Simulation summary

In2TeS (space group Pmn21) was studied in AK13, where its relative permittivity εr (electronic contribution, averaged over directions) equals 10.62 and its isotropically averaged refractive index n(λ → ∞) equals 3.259.
Within DFT-LDA, I6NaRb2Rh (space group P-3m1) (remark: doubtful) is found to have a relative permittivity εr (electronic contribution, averaged over directions) of 4.681 and an isotropically averaged refractive index n(λ → ∞) of 2.163.
pyrochlore lutetium hafnate was studied in DFT (PBEsol), where its relative permittivity εr (electronic contribution, averaged over directions) equals 4.708, its isotropically averaged refractive index n(λ → ∞) equals 2.170 and its optical birefringence (extraordinary minus ordinary) equals 0.000.
Na2InAlS4 (space group I-4) was studied in DFT (PBEsol), where its relative permittivity εr (electronic contribution, averaged over directions) equals 4.436, its isotropically averaged refractive index n(λ → ∞) equals 2.106 and its optical birefringence (extraordinary minus ordinary) equals 0.011.
Within DFT-LDA, BrIK4O (space group I4mm) (remark: doubtful) is found to have a relative permittivity εr (electronic contribution, averaged over directions) of 2.968 and an isotropically averaged refractive index n(λ → ∞) of 1.723.
Within r2SCAN meta-GGA, AsBe2P3Sn2 (space group C2) (biaxially strained by -1.2% in the (001) plane) (remark: doubtful) is found to have a relative permittivity εr (electronic contribution, averaged over directions) of 10.21 and an isotropically averaged refractive index n(λ → ∞) of 3.195.
Within DFT (PBEsol), Ga2PbTe4 (space group Cccm) (remark: doubtful) is found to have a relative permittivity εr (electronic contribution, averaged over directions) of 16.03 and an isotropically averaged refractive index n(λ → ∞) of 4.004.
Ag2Al2Se3Te (space group C2) was studied in DFT (PBEsol) (remark: doubtful), where its relative permittivity εr (electronic contribution, averaged over directions) equals 7.886 and its isotropically averaged refractive index n(λ → ∞) equals 2.808.
AlHg2KS4 (space group I222) was studied in r2SCAN meta-GGA, where its relative permittivity εr (electronic contribution, averaged over directions) equals 4.894 and its isotropically averaged refractive index n(λ → ∞) equals 2.212.
Within DFT (PBEsol), Cs3H4KO4 (space group P1) is found to have a relative permittivity εr (electronic contribution, averaged over directions) of 2.978 and an isotropically averaged refractive index n(λ → ∞) of 1.726.
Experimentally, unstrained CdTe (F-43m) has an electronic permittivity of 7.21, a thermal conductivity of 7.5 W/(m K) (300 K) and a refractive index of 2.6 (approximate). Within r2SCAN meta-GGA, cubic cadmium telluride (shear strain of +2.25% between the [001] and [110] directions) (remark: doubtful) is found to have a relative permittivity εr (electronic contribution, averaged over directions) of 7.535, a κl,avg (300 K) of 6.412 W/m·K, a mean phonon thermal conductivity κph at 300 K, excluding phonon-isotope scattering of 6.546 W/m·K and an isotropically averaged refractive index n(λ → ∞) of 2.745.
SrCaMgAsBi (space group Cmc21) was studied in DFT (PBEsol) (remark: doubtful), where its relative permittivity εr (electronic contribution, averaged over directions) equals 11.09 and its isotropically averaged refractive index n(λ → ∞) equals 3.330.